At the r2SCAN meta-GGA level, Ba$_{24}$Zr$_{5}$RuO$_{36}$ (P$\bar{3}$) shows a formation energy per atom of -3.00 eV per atom.
At the r2SCAN meta-GGA level, La$_{2}$ZrO$_{5}$ (Pnma) shows a formation energy per atom of -3.74 eV per atom.
According to derived from r2SCAN, and from the RPA on the lowest face (on RPBE's orbitals, with r2SCAN's relaxation), Hf$_{2}$Au (I4/mmm) has a Gb/γ$_{s}$ with b the interatomic spacing and γ$_{s}$ from the RPA of 9.5.
At the r2SCAN meta-GGA level, Mg$_{4}$Zr (I4/mmm) shows a volume per atom of 22.3 Å3/atom.
According to r2SCAN meta-GGA, the (010) surface plane of strontium pyrotantalate (Sr$_{2}$Ta$_{2}$O$_{7}$) (Cmcm) has an ionization potential (IP) of 6.73 eV.
According to r2SCAN meta-GGA, the (10-13) surface of Hf2NbMn8Al (P3m1) has a surface energy of 2.14 J/m².
At the r2SCAN meta-GGA level, CO2 (R-3c) shows a volume per atom of 14.7 Å3/atom. As measured, CO2 (Pa-3) has a volume of 14.82 Å³/atom (150 K, diffraction).
According to r2SCAN+rVV10, the (10-17) surface of 6R-CaSi2 (R-3m) has a work function φ of 3.76 eV.
According to r2SCAN meta-GGA, the (010) surface plane of MnCoB (Fmmm) has a surface energy of 2.56 J/m².
According to r2SCAN+rVV10, K$_{2}$AuGa (P4/nmm) has a calculated band gap of 0.00 eV.
According to DFT (PBEsol), a neutral molybdenum-site vacancy (V$_{\mathrm{Mo}}$) in Mo$_{5}$Ge$_{3}$ (I4/mcm) (at the Mo-rich extreme) has a defect formation enthalpy ΔH$_{f}$ of 0.83 eV.
According to HSEsol, cryolite-type potassium hexafluoroyttrate (P2$_{1}$/c) has a total magnetic moment per atom of 0.00 μ_B/atom.
At the PET-MAD level, Sc$_{3}$Sb$_{2}$Se (Immm) (temperature: 1200) shows a CTE anisotropy Δα (max − min over a, b and c) between 300 K and 1200 K, from MD using a universal MLIP of 1.6 ×10⁻⁶ K⁻¹.
According to r2SCAN meta-GGA, the (010) surface plane of ScHf$_{3}$Si$_{4}$ (Pmm2) has a surface energy of 1.79 J/m².
According to r2SCAN meta-GGA, GdNiRh (Imma) has an incompressibility of 143 GPa.
According to r2SCAN+rVV10, Ti5As3 (Pnma) has an incompressibility of 148 GPa.
According to r2SCANh, LuIn$_{8}$Ga$_{16}$Al$_{7}$O$_{48}$ (C2) has a volume per atom of 11.1 Å3/atom.
At the r2SCAN meta-GGA level, Ba$_{6}$La$_{2}$Fe$_{4}$O$_{15}$ (Cc) (remark: the magnetic order is undecided) shows a total magnetic moment per atom of 0.37 μ_B/atom.
At the r2SCAN meta-GGA level, TmAgW$_{2}$O$_{8}$ (P2/c) shows a formation energy per atom of -2.47 eV per atom.
According to the study of adsorption in HSE06 (starting from r2SCAN's structures), the (102) surface of stannite CuZn2GaSe4 (I-42m) (slab: large) has a ΔE$_{ads}$(H$_{2}$O) at the HSE06 level of -0.77 eV.
According to r2SCAN meta-GGA, a neutral manganese-site vacancy (V$_{\mathrm{Mn}}$) in MnCo$_{8}$ (I4/mmm) (at the Mn-rich extreme) has a defect formation enthalpy ΔH$_{f}$ of 2.07 eV.
According to r2SCAN meta-GGA, Zr$_{3}$Pt$_{4}$ (R$\bar{3}$) (remark: −1.89 eV and −1.69 eV on other faces) has an energy of adsorption of CO (r²SCAN meta-GGA) of -2.233 eV.
At the r2SCAN meta-GGA level, Ti$_{4}$MoCo (Cmmm) shows an incompressibility of 135 GPa.
According to r2SCAN meta-GGA, the (001) surface plane of Ag$_{3}$Sb (Pmmn) has a surface energy of 0.46 J/m².